1. ZrW2MoC4 [C2/m]: DFT-PBEsol volume 10.8 Å³ per atom
2. Al2VCr2N5 [R3m], on the lattice of Hf2VCr2N5: DFT-r2SCAN (remark: doubtful) net magnetic moment 0.40 μB per atom
3. Cu2MnSiSSe3 [Cm]: DFT-r2SCAN hole mass (harmonic mean over directions) 0.407 m_e, shear modulus (Hill average) 25.95 GPa, Young's modulus (Hill average) 69.44 GPa, largest spin moment on one atom 4.359 μB, Poisson's ratio (Hill average) 0.338, longitudinal speed of sound in a polycrystal 4.707 km/s
4. Cr4Fe [I4/m]: r²SCAN+rVV10 theoretical band gap 0.00 eV
5. Mo4NiGaS8 [F-43m]: DFT-r2SCAN formation energy -0.89 eV per atom
6. C6H6F8O6 [C2/c], at 4 GPa: DD-r²SCANH theoretical smallest direct gap 9.458 eV
7. BaMn2Ge2 [I4/mmm], spins alternating (110) planes: rVV10 density of states within about 0.4 eV of the Fermi level 1.075 states/eV per atom, largest spin moment on one atom 2.401 μB [measured: BaMn2Ge2 (I4/mmm): ordered moment = 3.66 μB (for Mn, 2 K, neutron powder diffraction)]
8. Sc3Te4 [I-43d], on the lattice of Np3Te4: DFT-HSE06 density of states within about 0.4 eV of the Fermi level 0.711 states/eV per atom
9. C18H15BrF3NO [P1]: HSE06+D3(BJ) (remark: doubtful: it includes the strain energy of another functional's geometry) formation energy -0.27 eV per atom
10. In2AgSb [P4/mmm]: DFT-PBEsol density of states within about 0.2 eV of the Fermi level 0.441 states/eV per atom, mean Fermi velocity 9.778 10⁵ m/s
11. Pb2SeS [P4/mmm]: TPSS volume 28.1 Å³ per atom
12. Nb2RuCo3 [R-3m], -1.5% biaxial strain in the (0001) plane: rMS-RPBEl theoretical band gap 0.00 eV